r2SCAN+rVV10 gives CO2 phase I an atomic volume of 13.4 Å³ per atom. In the lab, it shows a volume of 14.82 Å³/atom (150 K, diffraction).
r2SCAN+rVV10 predicts that TiNi2Te3 (space group P2_1/m, monoclinic) has an atomic volume of 22.6 Å³ per atom.
r²SCAN predicts that InVRu2 (space group Fm-3m, cubic) has an atomic volume of 14.8 Å³ per atom.
r²SCAN gives BaY2ZnO5 (space group Pnma) an atomic volume of 13.8 Å³ per atom. As measured, it has a volume of 13.81 Å³/atom (diffraction).